crystal; space group; case; functional; remark; result; expt.
Pb2ZrTiO6; #87; -; PBE; doubtful; CBM effective mass 0.82 m₀; -
W3MoSe8; #25; -1% biaxial strain in the (010) plane; GFN1-xTB (tight binding); -; mean atomic volume 18.7 Å3/atom; -
PtReS4; #10; -; optB88-vdW; -; D(E) averaged from about 0.2 eV below to about 0.2 eV above E_F 0.571 states/eV per atom; -
Hf2IrAgSn2; #160; -; PET-OMat-S+D3(BJ) (machine-learned potential); -; formation enthalpy -0.46 eV per atom; -
Ge2N2O; Cmc21; -; WC; -; theoretical band gap 2.80 eV; -
Mg3HgTe4; #160; -; PBEsol; -; "mass per unit volume 4.827 g/cm3; mean nearest-neighbour (NN) spacing 2.793 angstrom; lattice parameter along the a axis 4.579 angstrom; c lattice constant 44.56 angstrom; average of the 4 shortest interatomic distances from the Mg site 2.791 angstrom"; -
TiS2; #164; -; r2SCAN; doubtful; D(E) averaged from about 0.2 eV below to about 0.2 eV above E_F 0.089 states/eV per atom; -
AsSb3SeTe5; #8; -; PET-OMAD-S (machine-learned potential); doubtful: it includes the strain energy of another functional's geometry; formation enthalpy -0.07 eV per atom; -
PbSi5C5Sn; #156; -; PET-OMat-S (machine-learned potential); -; formation enthalpy 0.21 eV per atom; -
NiSi2; #225; -1.5% uniaxial strain along [110]; PBE; -; mean atomic volume 13.4 Å3/atom; unstrained NiSi2 (Fm-3m): volume 13.17 Å³/atom (diffraction)
Al4PAs3; Cm; -; GFN1-xTB (tight binding); without LO-TO splitting; ω_max(Γ) 402 1/cm; -
CrN; #187; +3.38% shear strain between [1-100] and [11-20]; LDA; -; "D(E) averaged from about 0.2 eV below to about 0.2 eV above E_F 0.636 states/eV per atom; mean Fermi speed 3.604 10⁵ m/s; strain-induced change in total energy 7.898 meV per atom; shearing stress 9.742 GPa"; -